Computed values

## Pt2Ti2SSe7 (space group P3m1), neutral platinum monovacancy (VPt) (site 2 of 2), supercell size: 36 atoms
DFT-LDA results
remark: doubtful: the average over energy may be far from the value at the Fermi level itself, and can even change the other way
mean density of states in a window of roughly ±0.4 eV centred on E_F: 0.437 states/eV per atom

## calcium scandate (space group Cmcm), indium incorporated on the calcium sublattice (InCa), on 1 of 6 sublattice sites
DFT (r2SCAN) results
substitution energy E_sub: 5.42 eV

## Ir4Ni5 intermetallic (space group I4/mmm), (110) facet, 22.0 Å thick film
HSE03 results
remark: doubtful: it includes the strain energy of another functional's geometry
surface energy per unit area: 2.63 J/m2

## tin tungsten molybdenum sulfide (Sn2WMoS8) (space group P3m1), neutral sulfur-on-tin antisite (SSn) (site 1 of 2), relative to the pure elements, supercell of 36 atoms
r²SCAN+D3(BJ) results
ΔE_f: 1.77 eV

## yttrium germanide (YGe) (space group I41/amd), (001) facet, 10.6 Å thick film
DFT (PBEsol) results
surface energy per unit area: 1.04 J/m2

## Mg5Zn4Al4 intermetallic (space group P-1)
DFT (PBEsol) results
mean density of states in a window of roughly ±0.4 eV centred on E_F: 0.395 states/eV per atom

## lanthanum iridium tin antimonide (LaIr2SnSb) (space group P4/nmm)
rev-vdW-DF2 results
mean density of states in a window of roughly ±0.2 eV centred on E_F: 0.607 states/eV per atom

## Ba2SrAg intermetallic (space group Pnma)
vdW-DF-cx results
mean density of states in a window of roughly ±0.4 eV centred on E_F: 1.011 states/eV per atom

## calcium aluminum telluride (CaAl2Te4) (space group I422), antimony incorporated on the tellurium sublattice (SbTe), on 1 of 16 sublattice sites
DFT (PBEsol) results
net magnetic moment of the simulation cell (spin only): 0.996 μB
maximum spin magnetic moment on a single atom: 0.222 μB

## RuCo4Ni2 intermetallic (space group I4mm), neutral ruthenium monovacancy (VRu), supercell size: 35 atoms
DFT (r2SCAN) results
mean density of states in a window of roughly ±0.4 eV centred on E_F: 0.928 states/eV per atom
electron spin polarization in an energy window around E_F: -55.87 %
net magnetic moment of the simulation cell (spin only): 50.12 μB
maximum spin magnetic moment on a single atom: 2.119 μB

## Ba2Au4Ga3Sn (space group P-4m2), neutral Au vacancy (site 3 of 3), 30-atom cell, from the pure elements
DFT-LDA results
remark: doubtful: it includes the strain energy of another functional's geometry
ΔE_f: 1.63 eV

## PtPd5Ag4 intermetallic (space group P4/mmm), neutral platinum-on-silver antisite (PtAg) (site 2 of 2), supercell size: 40 atoms
DFT (PBEsol) results
mean density of states in a window of roughly ±0.4 eV centred on E_F: 0.912 states/eV per atom

## zirconium titanium selenide (ZrTi4Se10) (space group P-3m1), neutral titanium monovacancy (VTi) (site 1 of 2), supercell size: 45 atoms
HSE06+D3(BJ) results
mean density of states in a window of roughly ±0.4 eV centred on E_F: 0.210 states/eV per atom

## MgTl2ZnF6 (space group Fm-3m), Cu substituting for Zn, 1 in 4
r²SCAN+rVV10 results
net magnetic moment of the simulation cell (spin only): 1 μB
maximum spin magnetic moment on a single atom: 0.805 μB

## Ta4Mo3 intermetallic (space group C2/m)
DFT (PBEsol) results
mean density of states in a window of roughly ±0.2 eV centred on E_F: 0.693 states/eV per atom

## IrNi2 intermetallic (space group I4/mmm)
PET-OMAD-S (machine-learned potential) results
cell volume per atom: 11.7 A^3/atom

## Ga6PAs5 (space group C2), neutral interstitial copper atom (Cu_i), supercell size: 36 atoms
r²SCAN+D3(BJ) results
calculated width of the largest electronic gap close to E_F: 1.065 eV
calculated HOMO-LUMO gap: 0.000 eV

## yttrium scandium nitride (YScN2) (space group C2), neutral scandium monovacancy (VSc) (site 3 of 3), supercell size: 36 atoms
CAM-B3LYP results
calculated width of the largest electronic gap close to E_F: 0.633 eV
calculated HOMO-LUMO gap: 0.000 eV
maximum spin magnetic moment on a single atom: 0.705 μB

## NbCo2Ga intermetallic (space group Fm-3m)
DFT (r2SCAN) results
cell volume per atom: 13.0 A^3/atom
measured: volume = 13.17 Å³/atom (diffraction)

## MnAu5Cu6 intermetallic (space group Immm), (001) facet, 5.9 Å thick film
hybrid DFT (HSE06) results
total magnetic moment per atom: 0.37 μ_B/atom

## Pt2Ni2GeSi (space group P4mm), neutral Ni-on-Pt antisite (next to 1 Ge, 4 Ni, 4 Pt and 4 Si), 24-atom cell, from the pure elements
DFT (PBEsol) results
ΔE_f: 0.49 eV

## Mg2InBi intermetallic (space group Pmmn), (100) facet, 13.3 Å thick film
r²SCAN+D4+SOC results
remark: doubtful: the cells may differ in a second way, such as a distortion that only some of them made, so their differences needn't come from the stated change
work function: 3.82 eV

## D0c AlPt3, antimony incorporated on the platinum sublattice (SbPt) (site 1 of 2), on 1 of 24 sublattice sites
DFT (r2SCAN) results
lattice constant a: 5.548 angstrom
lattice parameter c: 7.770 angstrom
mean dopant–neighbour distance over the 12 closest atoms: 2.819 angstrom
relative change in mean atomic volume: 1.327 %

## Cr3Pd2 intermetallic (space group I4/mmm), (110) facet, 5.9 Å thick film
DFT (r2SCAN) results
remark: doubtful
total magnetic moment per atom: 0.81 μ_B/atom

## CaLaCo4 (space group F-43m), neutral Ca-on-Co antisite, 24-atom cell
DFT (PBEsol) results
mean density of states in a window of roughly ±0.4 eV centred on E_F: 1.262 states/eV per atom
electron spin polarization in an energy window around E_F: -43.12 %
net magnetic moment of the simulation cell (spin only): 9.109 μB
maximum spin magnetic moment on a single atom: 0.819 μB

## tantalum molybdenum gallium carbide (Ta3MoGa2C2) (space group P3m1), lithium incorporated on the gallium sublattice (LiGa) (next to 6 Ga and 6 Ta), on 1 of 8 sublattice sites
mBEEF results
mean density of states in a window of roughly ±0.4 eV centred on E_F: 0.405 states/eV per atom

## ScZr5Ru4 (space group P4/mmm)
DFT (r2SCAN) results
mean density of states in a window of roughly ±0.2 eV centred on E_F: 0.775 states/eV per atom

## β′-molybdenum trioxide (space group P21/c), aluminum incorporated on the molybdenum sublattice (AlMo) (site 2 of 2), on 1 of 8 sublattice sites
DFT (r2SCAN) results
net magnetic moment of the simulation cell (spin only): 3 μB
maximum spin magnetic moment on a single atom: 0.885 μB

## potassium vanadium bromide (K2VBr6) (space group Fm-3m), (111) facet, 11.7 Å thick film
r²SCAN+D3(BJ)-ATM results
maximum spin magnetic moment on a single atom: 1.165 μB

## CrSiTe3 (space group R-3)
rev-vdW-DF2 results
calculated E_g: 0.41 eV
measured: band gap = 0.4 eV (layered rhombohedral R-3, single crystal, 300 K, UV-visible absorption)

## Mg3Au2Zn4 (space group C2/m), (010) surface, 6.4 Å film
DFT (PBEsol) results
surface energy per unit area: 1.06 J/m2

## cobalt nickel arsenide (CoNiAs) (space group F-43m)
DFT (PBEsol) results
mean density of states in a window of roughly ±0.4 eV centred on E_F: 0.716 states/eV per atom